Task: estimate the r2SCAN+rVV10 result for 8H-carborundum (space group P6_3mc).
Answer: volume 10.3 Å³ per atom
As measured, SiC (P63mc) has a volume of 10.34 Å³/atom (8-layer polytype, diffraction).

Q: What does HSE give for HfSiO4 (space group I41/amd)?
A: The volume is 10.8 Å³ per atom.
Experimentally, it has a volume of 10.73 Å³/atom (diffraction).

Task: estimate the r²SCAN result for Th5Rh2 (space group C2/c).
Answer: volume 28.1 Å³ per atom

Task: estimate the r²SCAN result for epsilon-Cu15Si4.
Answer: volume 11.7 Å³ per atom
As measured, it has a volume of 11.99 Å³/atom (diffraction).